r2SCAN+D3(BJ) predicts that orthorhombic InSeCl (indium selenochloride) [Pmmn, orthorhombic] (on the lattice of ScSeCl) has a median energy of optical transitions of 5.798 eV.
r2SCAN gives monoclinic PbGe3SSe3 [Cm, monoclinic] (remark: doubtful: it relaxed to a cell whose proportions differ from the given one's by over 8%) a cell volume per atom of 25 Å³ per atom.
In the lab, HgTe (F-43m) shows a volume of 33.50 Å³/atom (diffraction). PET-MAD-S 1.6 (machine-learned potential) predicts that zinc-blende mercuric telluride has a cell volume per atom of 36 Å³ per atom.
r2SCAN gives hexagonal CsZnP [P-6m2, hexagonal] a computed direct gap Eg,dir of 1.200 eV.
HSE06 predicts that trigonal Sr3Ga3Si2SbO14 [P321, trigonal] has a computed direct gap Eg,dir of 5.578 eV and a median energy of optical transitions of 12.61 eV.
PET-OMat-S (machine-learned potential) gives hexagonal YAgSi [P6_3/mmc, hexagonal] a ΔEf of -0.6 eV per atom.
r2SCAN predicts that trigonal B3NAs2 [P3m1, trigonal] has a ΔEf of 0.1 eV per atom.
MS0 gives Ti2W7 [P-3m1] a density of states within about 0.2 eV of the Fermi energy of 0.727 states/eV per atom.
PBEsol predicts that orthorhombic BaLa3Te4 [Cmmm, orthorhombic] has a cell volume per atom of 34 Å³ per atom.
HSE06 gives Rb4AuH3 [Fmmm] (on the lattice of Cs4AuH3) a computed direct gap Eg,dir of 2.927 eV.
HSE06 predicts that tetragonal YBa2Ag3O6 [P4/mmm, tetragonal] has a computed energy gap of 0.0 eV.
EAM (force field) gives orthorhombic Ta4Pd [Fmmm, orthorhombic] (remark: doubtful: it relaxed to a cell whose proportions differ from the given one's by over 8%) a frequency of the lowest Γ-point optical mode (negative values denote imaginary frequencies) of 35.54 cm^-1.